Computed values

| Formula | Symmetry | Case | Functional | Remark | Result | measured |
|---|---|---|---|---|---|---|
| rhombohedral Hg1 S1 Sb4 Sc4 | No. 160 | - | HSE06 | doubtful | hole mass (harmonic mean over directions) 4.541 m_e | - |
| CoPt2Al4 | R-3m | - | r²SCAN | - | volume 14.6 Å³/atom | - |
| tetragonal Ag1 Cu2 Sn1 | No. 99 | - | r2SCAN-L | - | energy of formation 0.14 eV/atom | - |
| KNa2P | Pmmn | - | MS2 | - | calculated band gap 0.62 eV | - |
| rhombohedral ordered Cd0.25Zn0.75Se | No. 160 | under biaxial strain of +2.4% in the (11-20) plane | BLYP | - | volume 26.9 Å³/atom | - |
| cubic Cu4 In1 Sc1 | No. 216 | - | GGA-PBEsol | - | energy of formation -0.30 eV/atom | - |
| monoclinic Ga1 In1 S2 Se1 | No. 8 | - | HSE06 | - | shortest distance from S to its first shell of neighbours 2.323 Å; longest distance from S to its first shell of neighbours 2.524 Å | - |
| rhombohedral Al1 Ga1 N5 Sc3 | No. 160 | ε_[0001] = +1.5%, uniaxial | GGA-PBEsol | - | energy relative to the unstrained cell 2.356 meV/atom; uniaxial stress, positive in tension 3.944 GPa | - |
| monoclinic yttrium digermanate | No. 12 | - | GGA-PBEsol | - | volume 14.0 Å³/atom | Y2Ge2O7 (P43212): volume 13.01 Å³/atom (295 K, diffraction) |
| hexagonal Hf1 Pt1 Si1 | No. 186 | - | r²SCAN | - | density of states within about 0.2 eV of the Fermi level 0.207 states/eV per atom; Drude plasma energy (in the basal plane) 2.382 eV; resistivity times mean free path, ρλ (mean over directions) 48.15 10⁻¹⁶ Ω m²; resistivity times mean free path, ρλ (in the basal plane) 46.54 10⁻¹⁶ Ω m² | - |
| monoclinic Cr1 Ir2 | No. 12 | - | GGA-PBEsol | - | density 18.28 g/cm³; mean distance to the nearest neighbour 2.620 Å; lattice constant a 4.572 Å; lattice constant b 8.028 Å; lattice constant c 2.653 Å; β of the conventional cell 125.5 ° | - |
| IrRu3 | P63/mmc | - | GGA-PBEsol | - | transverse speed of sound in a polycrystal 3.757 km/s; elastic Debye temperature 521.8 K | - |